Computed values

crystal  symmetry  case  expt.  theory  theoretical electronic band gap [eV]
GeO6Si2  C222  -1% biaxial strain in the (001) plane  -  HSE06@PBE  6.57
thallium gallium ditelluride  I4/mcm  -  band gap 1.2 eV (indirect)  HSE06@PBE  0.54
Ga2AlN3 (gallium aluminum nitride)  Immm  +1% uniaxial strain along [001], other dimensions held  Ga2AlN3 (alloy, P63mc): band gap 4.09 eV (film, photoluminescence peak)  DFT-LDA  1.07
In3AlN4 (indium aluminum nitride)  P3m1  -  -  GGA-PBE  0.17
PbHgSe2 (lead mercury selenide)  Cm  -  -  HSE06@PBE  1.05
Br3ClCs4  Cmmm  -1.5% biaxial strain in the (001) plane, other dimensions held  -  PBE+D4  4.43
S3Se5W4  P3m1  +2.25% uniaxial strain along [0001]  -  HSE06@PBE  1.28
Bi2Te2S  -  sheet  -  WC  1.07
half-Heusler MnPtSn  F-43m  at 3 GPa  -  GGA-PBEsol  0.00
Tl2ZnBr4  P21  -  -  DFT-LDA  3.08
TiRuTe (titanium ruthenium telluride)  F-43m  -  -  GW (G0W0 from PBE)  1.14
HfTa3Si4 (hafnium tantalum silicide)  Pmm2  at 10 GPa  -  GGA-PBE  0.00
SSe3Sn2  C2/m  -  -  HSE06@PBE  1.14
lead monosulfide  Cmcm  -  PbS (Fm-3m): band gap 0.42 eV (300 K)  HSE06@PBE  1.69
tantalum disulphide  -  free-standing 2D crystal, +2% biaxial strain in its plane  -  PBEsol+SOC  0.00
Zn2SSe  P-4m2  +1.5% biaxial strain in the (110) plane  -  PBE+D3(BJ)  1.52